Simulation summary

DD-PBE0 gives Ga<sub>2</sub>S<sub>2</sub>Te [I4<sub>1</sub>md] a calculated electronic band gap of 3.1 eV.

HSE06 predicts that NaC [I41/acd] has a calculated electronic band gap of 4.6 eV.

PBEsol+D3 predicts that GeSe<sub>2</sub> [Fdd2] (+2.4% (100) biaxial strain) has a calculated electronic band gap of 1.5 eV. Experiment gives unstrained GeSe2 (amorphous) an optical gap of 2.2 eV (optical absorption).

PBEsol gives V<sub>5</sub>Ge<sub>3</sub> [P6<sub>3</sub>/mcm] (+1% [1-100] uniaxial strain) a calculated electronic band gap of 0.0 eV. Measurements on unstrained V5Ge3 (I4/mcm) find a band gap of 0 eV (metallic, no gap).

r²SCAN+rVV10 gives TaGaO2 [R-3m] a calculated electronic band gap of 0.0 eV.

LDA gives semseyite (Pb<sub>9</sub>Sb<sub>8</sub>S<sub>21</sub>) (+2.25% [100]/[010] shear strain) a calculated electronic band gap of 1.4 eV. As measured, unstrained Pb9Sb8S21 (C2/c) has a band gap of 1.5 eV (powder, diffuse reflectance absorption edge).

HSE06 gives La<sub>2</sub>PtNi<sub>3</sub> [R-3m] a calculated electronic band gap of 0.0 eV.

r²SCAN0 predicts that ordered Zr<sub>0.75</sub>Ti<sub>0.25</sub>S<sub>2</sub> [R-3m] has a calculated electronic band gap of 2.2 eV.

r2SCAN predicts that In<sub>5</sub>Ga<sub>2</sub>ScN<sub>8</sub> [P3m1] has a calculated electronic band gap of 0.7 eV.

r2SCAN predicts that Ag<sub>2</sub>MnSiS<sub>4</sub> [I-42m] (uud state) has a calculated electronic band gap of 1.7 eV.

PBEsol+DMFT predicts that MnRhCoSi [F-43m] (under biaxial strain of -3% in the (001) plane, other dimensions fixed) has a calculated electronic band gap of 0.0 eV.

HSE06 gives La<sub>4</sub>N<sub>2</sub>O<sub>3</sub> [C2/m] (+0.8% (001) biaxial strain) a calculated electronic band gap of 2.7 eV.